Simulation summary

Q: What does r²SCAN+rVV10 give for In$_{3}$AgAs$_{2}$S$_{2}$ (space group P$\bar{4}$m2)?
A: The shear modulus G is 19 GPa and the Young's modulus is 53 GPa.

Q: What does r2SCAN give for the BiYO$_{4}$(11$\bar{1}$) surface (space group P2/c)?
A: The ionization potential (IP) is 7.1 eV.

Task: estimate the r2SCAN result for Al$_{2}$Nb$_{3}$ (space group P4/mbm).
Answer: average volume per atom 17 A^3/atom

Task: estimate the diffusion Monte Carlo on cohesion (with LDA's fixed nodes) result for Al$_{3}$Ca$_{3}$SbSi$_{2}$O$_{14}$ (space group P321).
Answer: DMC cohesive energy 6.086 eV/atom

Experimentally, VO2 (Pnma) has a volume of 11.21 Å³/atom (diffraction).
Q: What does HSE06 give for paramontroseite vanadium dioxide (space group Pnma)?
A: The average volume per atom is 11 A^3/atom.

In the lab, YSi2 (P6/mmm) shows a density of 4.265 g/cm³ (hexagonal, X-ray).
Task: estimate the r2SCAN result for hexagonal yttrium disilicide.
Answer: mass per unit volume 4.20 g/cm³, decomposition energy (negative if stable) 96 meV per atom, E$_{coh}$ per atom 5.03 eV/atom and total DOS at the Fermi energy 0.61 per eV per atom

Task: estimate the r²SCAN+rVV10 result for the AlHo$_{4}$S$_{2}$(012) surface (space group Cmcm).
Answer: work function 3.7 eV

Task: estimate the the RPA on the bulk modulus (on r²SCAN's orbitals) result for BiSc$_{2}$As (space group P6$_{3}$/mmc).
Answer: bulk modulus K calculated within the RPA 77.7 GPa

Q: What does r2SCAN give for the NbCa$_{6}$O$_{8}$(311) surface (space group Fm$\bar{3}$m) (remark: may be polar)?
A: The E$_{surf}$ is 1.1 J/m2.

Task: estimate the r2SCAN result for the Ca$_{3}$PI$_{3}$(100) surface (space group I4$_{1}$32).
Answer: E$_{surf}$ 0.3 J/m2

Q: What does derived from DFT (r²SCAN) give for AlZn$_{2}$CuSe$_{4}$ (space group Cm)?
A: The band gap of the r2SCAN starting point for G0W0 is 0.97 eV.

Task: estimate the r²SCAN+rVV10 result for the CdHg$_{2}$S$_{3}$(110) surface (space group Cmc2$_{1}$).
Answer: E$_{surf}$ 0.4 J/m2

Q: What does r2SCAN give for Zn$_{3}$CuSr (space group Cmcm)?
A: The net magnetic moment μ is 0.0 μB per atom.

Q: What does r²SCAN+D4 give for the C$_{6}$O$_{3}$N$_{6}$(011) surface (space group P2$_{1}$)?
A: The E$_{surf}$ is 0.1 J/m2.

Q: What does r2SCAN give for the (011) surface of SrPd4Si (space group Pnma)?
A: The work function is 3.0 eV.

Task: estimate the r2SCAN result for the Al$_{3}$FeSr$_{2}$O$_{8}$(001) surface (space group P2$_{1}$).
Answer: E$_{surf}$ 1.2 J/m2

Task: estimate the r2SCAN result for GaAuI$_{4}$ (space group I$\bar{4}$).
Answer: electronic dielectric permittivity ε$_{el}$ (r2SCAN meta-GGA) 5.15

Task: estimate the PBEsol+DMFT at 600 K with a fixed double counting, paramagnetic result for FeRh$_{2}$Ge (space group I4/mmm).
Answer: band gap of the paramagnetic state from DMFT 0.0 eV, maximum instantaneous local moment along a single axis (DMFT) 2.96 μ_B and maximum persistent local moment μ$_{loc}$ (one Cartesian component, paramagnetic DMFT) 2.80 μ_B

Task: estimate the HSE06 result for BiSb3S6 (space group P21/m).
Answer: computed minimum direct band gap 1.51 eV

Task: estimate the r2SCAN result for Sc$_{3}$Se$_{2}$ (space group Pnma).
Answer: average volume per atom 20 A^3/atom

Task: estimate the r2SCAN result for the (102) surface of Cu2BeSnSe4 (space group I-4) (remark: may be polar).
Answer: E$_{surf}$ 0.5 J/m2

Q: What does r2SCAN give for the (103) surface of Zr2Zn (space group I4/mmm)?
A: The E$_{surf}$ is 1.7 J/m2.

Q: What does r2SCAN give for Ni$_{2}$Mg$_{4}$La (space group P4$_{2}$/mnm)?
A: The formation energy from the elements is -0.1 eV/atom.

Q: What does HSE06 give for CsAsCl4 (space group Pbcm)?
A: The computed energy band gap is 4.2 eV.

Q: What does r²SCAN+rVV10 give for CdCuAgSiTe$_{4}$ (space group I$\bar{4}$)?
A: The mass per unit volume is 5.85 g/cm³, the decomposition energy (negative if stable) is 12 meV per atom and the E$_{coh}$ per atom is 3.13 eV/atom.

Task: estimate the G0W0 with the Bethe-Salpeter equation (from r²SCAN) result for lithium calcium germanate (space group I$\bar{4}$2m).
Answer: computed optical bandgap at the G0W0/BSE level 6.73 eV, G0W0-BSE energy of the first direct exciton 6.79 eV and computed exciton binding energy included in the optical gap 0.60 eV

Q: What does r²SCAN+rVV10 give for the KHS$_{3}$(101) surface (space group P2$_{1}$)?
A: The E$_{surf}$ is 0.3 J/m2.

Task: estimate the HSE06 result for SnBeAg$_{2}$Te$_{4}$ (space group I$\bar{4}$).
Answer: computed minimum direct band gap 1.16 eV

Task: estimate the r²SCAN+U result for the Rh$_{3}$Fe$_{2}$LiO$_{8}$(01$\bar{1}$5) surface (space group R3m) (remark: may be polar).
Answer: E$_{surf}$ 1.4 J/m2

Q: What does r2SCAN give for SnNaF$_{5}$ (space group C2/c)?
A: The formation energy from the elements is -2.8 eV/atom.

Q: What does r2SCAN give for MnFeAl (space group P4/nmm)?
A: The formation energy from the elements is -0.2 eV/atom.

Task: estimate the r2SCAN result for gadolinium cuprate (space group I4/mmm).
Answer: net magnetic moment μ 0.0 μB per atom